Computed values

SevenNet-l3i5 (machine-learned potential) run on Cd₂Mg₂S₃Te (space group Pmmm) (remark: without LO-TO splitting) finished: top optical phonon = 247 cm-1
PW91 run on IrMoO4 (space group Cmmm) (remark: not the ground state) finished: net moment = 0.16 μB/atom
DFT (PBE) run on HfSi₄C₃Ge₂ (space group I4̄m2) finished: energy of formation = 0.18 eV/atom
PET-OMAD-S (machine-learned potential) run on NbP (space group I4₁md), -3% uniaxial deformation along [110] (remark: without LO-TO splitting) finished: top optical phonon = 408 cm-1; vs experiment: unstrained NbP (non-centrosymmetric body-centred tetragonal (NbAs type), I41md): highest zone-centre phonon 389.2 cm⁻¹ (single crystal, 300 K, polarized micro-Raman)
AM05 run on TiWO4 (space group Cmmm), on the lattice of NbWO4 (remark: doubtful) finished: density of states within about 0.2 eV of the Fermi level = 0.636 states/eV per atom
DFT (r2SCAN) run on LiAg₂Sn (space group Pm3̄m) finished: density = 7.801 g/cm³, mean distance to the nearest neighbour = 2.746 Å, lattice constant a = 6.624 Å
PW91 run on VW₂GeSi₅ (space group I4mm) finished: energy of formation = -0.27 eV/atom
DFT (PBEsol) run on Hg₅Se₂Te₃ (space group I4̄m2) finished: lowest optical phonon at the zone centre (negative if imaginary) = 16.56 cm⁻¹